Calculated properties

compound; measured; theory; volume [Å³/atom]
ε-Au3In; volume = 17.98 Å³/atom (diffraction); r2SCAN+SOC; 18.2